DFT results

According to DFT (r2SCAN), the (1 0 0) La2Co2O3Se2 surface (I4/mmm) (4.0 Å thick film) (remark: not the ground state) has a vacuum work function of 4.58 eV. At the DFT (r2SCAN) level, W4As4IBr3 (Pm) (remark: doubtful: it includes the strain energy of another functional's geometry) shows a formation enthalpy of 0.06 eV/atom. According to DFT-PBE, the (110) surface of TiPdZn2 (P4/mmm) (4.2 Å film) has a calculated E_gap of 0.00 eV. According to WC, PtAuMg6 (P-6m2) has a density of states within about 0.4 eV of the Fermi energy of 0.361 states/eV per atom. According to DFT (r2SCAN), a (001) film of potassium fluoride (KF) (~14 Å thick, outermost K replaced by Ag) has an ionization energy of 6.35 eV. At the DFT (r2SCAN) level, V substituting for W in Hf2Nb3WN6 (P3m1) (1 in 4) (remark: doubtful: it includes the strain energy of another functional's geometry) shows a substitution energy of -2.36 eV. At the WC level, CaMg4Y (P-6m2) shows a density of states within about 0.4 eV of the Fermi energy of 0.827 states/eV per atom. According to RPBE, a (0 0 1)-oriented surface of ruthenium(IV) oxide (RuO2) (Pa-3) (7.2 Å thick film) (remark: doubtful: it includes the strain energy of another functional's geometry) has a γ_surf of 1.30 J m⁻². According to HSE06@PBE, a sheet of Bi2Te2Se (R3m) (thickness of 2 layers) has a calculated lowest direct bandgap of 0.925 eV. Experiment gives bulk Bi2Te2Se (kawazulite, rhombohedral tetradymite-type, R-3m) a band gap of 0.3 eV (single crystal, 295 K, infrared reflectance with Kramers-Kronig analysis). According to WC, a neutral Al vacancy (V_{Al}) (next to 3 C and 2 O) in aluminum monoxycarbide (Al2CO) (P-6m2) (pure-element reservoirs, 32-atom supercell) (remark: doubtful: it includes the strain energy of another functional's geometry) has an E_form of 5.81 eV. According to DFT-PBEsol, WMoSi4 (C2/m) has a formation enthalpy of -0.53 eV/atom. At the r²SCANh level, Zr3GeO8 (I-42m) shows a calculated widest DOS gap near the Fermi level EF of 5.563 eV and a calculated highest occupied to lowest unoccupied eigenvalue gap of 5.563 eV.